When V3Cu2 [I4/mmm, No. 139] (at a pressure of 3 GPa) is calculated with HSE06 (remark: without LO-TO splitting), the highest Γ-point phonon frequency is 328 cm⁻¹. When AlCo2Ni [P4/mmm] is calculated with MACE-MPA-0 (machine-learned potential) (remark: without LO-TO splitting), the highest Γ-point phonon frequency is 311 cm⁻¹. When RbBrF2 [P6_3/mmc, No. 194] ((0001) plane strained biaxially by -2%) is calculated with r2SCAN (remark: without LO-TO splitting), the highest Γ-point phonon frequency is 505 cm⁻¹. When Mo5Al [Cmmm] is calculated with PET-OMat-S (machine-learned potential) (remark: without LO-TO splitting), the highest Γ-point phonon frequency is 341 cm⁻¹. When In2Ga2P3Sb [Cmm2, No. 35] is calculated with PET-OMAD-S (machine-learned potential) (remark: without LO-TO splitting), the highest Γ-point phonon frequency is 317 cm⁻¹. Experimentally, unstrained Sr2TiO4 (I4/mmm) has a highest zone-centre phonon of 578 cm⁻¹ (powder, Raman). When K2NiF4-type Sr2TiO4 (applied [001]–[110] shear of +0.75%) is calculated with PBEsol (remark: without LO-TO splitting), the highest Γ-point phonon frequency is 557 cm⁻¹. When rock-salt SnSe [Fm-3m] (+1.2% uniaxial strain along [110]) is calculated with LDA (remark: doubtful; without LO-TO splitting), the highest Γ-point phonon frequency is 44 cm⁻¹. When Ga3N2P [I-4m2, No. 119] is calculated with HSE06 (remark: without LO-TO splitting), the highest Γ-point phonon frequency is 611 cm⁻¹. When In2AgSn2 [P-3m1, No. 164] is calculated with PBEsol (remark: without LO-TO splitting), the highest Γ-point phonon frequency is 136 cm⁻¹. When Ba3SrAu2O4Br2 [Cm, No. 8] is calculated with r2SCAN (remark: without LO-TO splitting), the highest Γ-point phonon frequency is 589 cm⁻¹. When Hf2PdSi2 [Immm, No. 71] (at a pressure of 1.5 GPa) is calculated with PET-OMat-S (machine-learned potential) (remark: without LO-TO splitting), the highest Γ-point phonon frequency is 442 cm⁻¹. When Ag2GeS3 [Cc, No. 9] ((010) plane strained biaxially by -1%) is calculated with PET-OMAD-S (machine-learned potential) (remark: without LO-TO splitting), the highest Γ-point phonon frequency is 404 cm⁻¹. When cubic TiS2 is calculated with r2SCAN (remark: without LO-TO splitting), the highest Γ-point phonon frequency is 386 cm⁻¹. We ran PBEsol on Lu4Au3Li [P4/mmm, No. 123] (constrained to the Y4Au3Li lattice) (remark: without LO-TO splitting) and found that its highest Γ-point phonon frequency is 292 cm⁻¹. We ran PBEsol on K2AuAgS2 [C2/m, No. 12] (remark: without LO-TO splitting) and found that its highest Γ-point phonon frequency is 356 cm⁻¹. We ran PBEsol on NbNi2 [Cmcm, No. 63] ((001) plane strained biaxially by +1.6%, remaining dimensions unchanged) (remark: without LO-TO splitting) and found that its highest Γ-point phonon frequency is 230 cm⁻¹.